{"formula": "CrB-type HfAl", "xc": "r2SCAN-L", "remark": "doubtful: it includes the strain energy of another functional's geometry", "formation energy from the elements [eV per atom]": -0.44, "measured": "formation enthalpy = -79.79 kJ/mol (direct synthesis calorimetry)"}